First-principles data

When a neutral Si vacancy in Ba3Ga4Si2 (C2/m) (27-atom cell) is calculated with BEEF-vdW, the N(E) within ~0.4 eV of E_F is 0.561 states/eV per atom.
We ran PBEsol on orthorhombic TiV₅ (Cmmm, No. 65) (remark: without LO-TO splitting) and found that its highest Γ-point phonon frequency is 269 1/cm.
We ran HISS on a 2D sheet of monoclinic V₂CdCl₆ (C2/m, No. 12) (1-layer-thick film) (remark: not the ground state) and found that its CBM depth below vacuum is 2.71 eV.
When Ag substituting for Nb (12-fold site) in Nb3B4 (C2/m) (1 in 15) is calculated with HSE06, the substitution energy E_sub is 5.28 eV.
We ran HSE06 on Ba substituting for Rb in RbKAuSb (P21/m) (1 in 8) and found that its calculated width of the largest electronic gap close to E_F is 1.334 eV and its calculated gap between the highest occupied and lowest unoccupied levels is 0.000 eV.
When the (10-10) surface of AcOH (R-3m) (7.2 Å film) is calculated with PBEsol, the CBM depth below vacuum is 1.92 eV.
We ran r²SCAN+SOC on B incorporated on the C sublattice (B(C)) in hexagonal HfTa₂AlC₂ (P6₃/mmc, No. 194) (1 of 16 replaced) and found that its N(E) within ~0.4 eV of E_F is 0.257 states/eV per atom.
When hexagonal TaNbMo₄P₆ (P6̄m2, No. 187) is calculated with HSE06, the N(E) within ~0.4 eV of E_F is 0.361 states/eV per atom.
We ran HSEsol on a slab cut parallel to the (101) plane of Hf₃Zn₂In (~12 Å slab cut parallel to {301} of the tetragonal parent structure, with Ag occupying the outermost Zn sites) and found that its work function is 3.96 eV.
When trigonal Co₄NiCu (P3m1, No. 156) is calculated with HSE06, the calculated band gap is 0.00 eV.
We ran HLE16 on monoclinic KSnH (P2₁/m, No. 11) and found that its m_e* is 0.23 m₀.
When Ru3CoRh2Al6 (Cmmm) is calculated with HSE06, the formation enthalpy is -0.98 eV atom⁻¹.
When the (100) surface plane of tetragonal CaCoSb₂ (P4/nmm, No. 129) (8.5 Å thick) is calculated with r2SCAN, the N(E) within ~0.2 eV of E_F is 0.460 states/eV per atom, the DOS spin polarization near E_F is -2.10 % and the maximum local spin moment is 1.793 μB.
When hexagonal Sc₂Fe₃Al (P6₃/mmc, No. 194) is calculated with PET-OMat-S (machine-learned potential), the G_VRH is 56.38 GPa, the aggregate Young's modulus Y (VRH) is 140.5 GPa, the C11 is 179.4 GPa, the C12 is 46.51 GPa, the C13 is 49.15 GPa and the C33 is 181.0 GPa.
When monoclinic silver ferrite (C2/c, No. 15) is calculated with HSE06 (remark: doubtful: the run may have ended in a false, metastable or unconverged electronic or spin state), the magnetization M is 0.25 μB per atom.
When the (0001) surface plane of hexagonal TaSn₂ (P6₂22, No. 180) (9.8 Å thick) is calculated with MACE-MPA-0 (machine-learned potential), the γ_surf is 0.93 J/m2.
We ran PBEsol on a neutral missing P atom (v(P)) in rhombohedral AsP₃ (R3, No. 146) (supercell size: 36 atoms) (remark: doubtful: the moment doesn't fit the electron count, so bands are partly filled on this k-mesh) and found that its net μ_spin per cell is 0.666 μB and its maximum local spin moment is 0.120 μB.
We ran MS-PBEl on tetragonal Hf₂Cu₂GeSiSb₂ (P4̄m2, No. 115) and found that its N(E) within ~0.4 eV of E_F is 0.256 states/eV per atom.
We ran PBEsol on the (100) surface plane of tetragonal Pr₂Fe₂O₃Se₂ (I4/mmm, No. 139) (3.9 Å thick) and found that its work function is 4.17 eV.
In experiments on MoTe2 (P63/mmc), the ionisation energy is 4.9 eV ((0001) face, photoemission). When a 2D sheet of hexagonal molybdenum ditelluride (P6₃mc, No. 186) (1-layer-thick film) is calculated with r2SCAN, the ionization potential (IP) is 5.05 eV.
When Cu substituting for Ru (8-fold site) in Ru2RhCoAl4 (R3m) (1 in 8) is calculated with HSE06 (remark: doubtful: the cells may be in different spin or electronic states, so their differences needn't come from the stated change), the substitution energy E_sub is -0.21 eV.
When a neutral Al-on-Ru antisite (Al(Ru)) in rhombohedral Hf₂RuAl₃ (R3̄m, No. 166) (24-atom supercell, elemental reference states) is calculated with HSE06 (remark: doubtful: it includes the strain energy of another functional's geometry), the defect formation energy is 0.83 eV.
We ran MACE-MPA-0 (machine-learned potential) on monoclinic NiCu₅ (C2/m, No. 12) and found that its formation enthalpy is 0.00 eV atom⁻¹.
When monoclinic K₂NaInI₄ (P2/m, No. 10) is calculated with HSE06, the unit-cell parameter a is 8.520 Å, the lattice parameter b is 4.926 Å and the c lattice constant is 8.591 Å.
We ran PBEsol on LiCaUF8 (I-4) and found that its maximum local spin moment is 0.855 μB.
We ran PBEsol on tetragonal BaCuGe₃ (I4mm, No. 107) and found that its N(E) within ~0.2 eV of E_F is 0.216 states/eV per atom.
When orthorhombic Ca₂Al₇Ga (C222, No. 21) is calculated with LDA (remark: doubtful: it includes the strain energy of another functional's geometry), the mixing energy relative to CaAl₄ and CaGa₄ in the I4/mmm structure is 7.665 meV atom⁻¹.
We ran PET-OMat-S (machine-learned potential) on tetragonal YTi₂Ga₂ (I4/mmm, No. 139) and found that its lowest zone-centre optic mode frequency (negative when imaginary) is 118.8 1/cm.
In the lab, RbCo2Se2 (I4/mmm) shows an ordered moment of 0.59 μB (single crystal, for Co, SQUID-VSM magnetisation). When tetragonal RbCo₂Se₂ (I4/mmm, No. 139) is calculated with PBEsol, the N(E) within ~0.4 eV of E_F is 0.853 states/eV per atom, the DOS spin polarization near E_F is 24.59 % and the maximum local spin moment is 0.807 μB.
We ran SevenNet-0 (machine-learned potential) on Mg2Sc2Ir4B (I4/mmm) and found that its G_VRH is 35.79 GPa, its aggregate Young's modulus Y (VRH) is 100.5 GPa, its C11 is 257.0 GPa, its C12 is 114.0 GPa, its C13 is 145.7 GPa and its C33 is 254.4 GPa.
When a 2D sheet of rhombohedral Sb₂SSe₂ (R3̄m, No. 166) (1-layer-thick film) is calculated with LDA, the CBM depth below vacuum is 5.16 eV.
When a neutral Ni-on-Pt antisite in CoPtNi3 (I4mm) (25-atom cell, from the pure elements) is calculated with PET-OMat-S (machine-learned potential), the defect formation energy is -0.09 eV.